| Formula | Theory | Volume [Å³ per atom] | expt. |
|---|---|---|---|
| fluorite-type CuAl2 | PW91 | 16.2 | CuAl2 (I4/mcm): volume = 14.96 Å³/atom (diffraction) |